DFT results

Calculations on Hg2RbBr5 (P21/m) with r²SCAN, of the electrons alone, at long wavelengths yield a birefringence of 0.221 and a refractive index of 1.982.
Calculations on Lu2BaTe4 (Pnma) with r²SCAN, of the electrons alone, at long wavelengths yield a birefringence of 0.093 and a refractive index of 2.748.
Calculations on Mg2SeS (Pna21) with HSE06, of the electrons alone, at long wavelengths yield a birefringence of 0.026 and a refractive index of 1.996.
Calculations on rocksaline MoMgN2 with r²SCAN, of the electrons alone, at long wavelengths yield a birefringence of 1.189 and a refractive index of 3.342.
With r²SCANh, of the electrons alone, at long wavelengths, we obtain for xenotime-type DyAsO4 a birefringence of 0.108 and a refractive index of 1.799.
Calculations on RhSr2O3 (Immm) with PBEsol+U, of the electrons alone, at long wavelengths yield a birefringence of 1.848 and a refractive index of 3.077.
With PBEsol+U, on the structure from r²SCAN+U, of the electrons alone, at long wavelengths, we obtain for Mo2WO6 (P42/mnm) a birefringence of 0.058 and a refractive index of 2.601.
Calculations on V2Sb24O41 (P222) with r²SCAN, of the electrons alone, at long wavelengths yield a birefringence of 0.052 and a refractive index of 2.358.
Calculations on ZrPbO4 (P2/c) with PBE0, of the electrons alone, at long wavelengths yield a birefringence of 0.072 and a refractive index of 2.187.
Calculations on GaRb3O3 (C2/m) with r²SCANh, of the electrons alone, at long wavelengths yield a birefringence of 0.058 and a refractive index of 1.677.
With HSE06, of the electrons alone, at long wavelengths, we obtain for Cu3NdS3 (P-31m) a birefringence of 0.178 and a refractive index of 2.773.
With r²SCANh, of the electrons alone, at long wavelengths, we obtain for TlBiO3 (R3c) a birefringence of 0.144 and a refractive index of 2.412.
With r²SCANh, of the electrons alone, at long wavelengths, we obtain for CaSn(BO3)2 (R-3) a birefringence of 0.112 and a refractive index of 1.731. When it is measured, the size of the birefringence is 0.118 (nordenskioldine) and the refractive index is 1.778 (nordenskiöldine, dolomite type, at 589 nm, in the basal plane, natural mineral).
With r²SCAN, of the electrons alone, at long wavelengths, we obtain for NbSbO5 (Cc) a birefringence of 0.100 and a refractive index of 2.025.
With HSEsol, of the electrons alone, at long wavelengths, we obtain for cubic ZnS a birefringence of 0.000 and a refractive index of 2.291. In the lab, ZnS (F-43m) shows a refractive index of 2.4 (cubic, at 632 nm, 298 K). In the lab, ZnS (wurtzite, P63mc) shows a size of the birefringence of 0.02.
Calculations on Zn5TeSe4 (I-4m2) with r²SCANh, of the electrons alone, at long wavelengths yield a birefringence of 0.007 and a refractive index of 2.524.
With HSE06, of the electrons alone, at long wavelengths, we obtain for α-Mo3Bi2O12 a birefringence of 0.132 and a refractive index of 2.097.
With r²SCANh, of the electrons alone, at long wavelengths, we obtain for N-Nb2O5 a birefringence of 0.108 and a refractive index of 2.143. In experiments on Nb2O5 (B, C2/c), the refractive index is 2.64 (at 632.8 nm).
Calculations on ZrMgO3 (R3c) with r²SCAN, of the electrons alone, at long wavelengths yield a birefringence of 0.038 and a refractive index of 2.004.
With B3LYP, of the electrons alone, at long wavelengths, we obtain for SrLiN (P42/mmc) a birefringence of 0.205 and a refractive index of 2.279.
With HSEsol, of the electrons alone, at long wavelengths, we obtain for Cd4SeS3 (Pmn21) a birefringence of 0.018 and a refractive index of 2.333. As measured, CdSe0.25S0.75 (alloy, P63mc) has a refractive index of 2.32 (film, transmission).
With HSE06, of the electrons alone, at long wavelengths, we obtain for V2CdO6 (C2/m) a birefringence of 0.151 and a refractive index of 1.937.
With HSEsol, of the electrons alone, at long wavelengths, we obtain for chalcopyrite BeSiAs2 a birefringence of 0.013 and a refractive index of 3.055.
With HSEsol, of the electrons alone, at long wavelengths, we obtain for CdBe4Te5 (I-4) a birefringence of 0.014 and a refractive index of 2.656.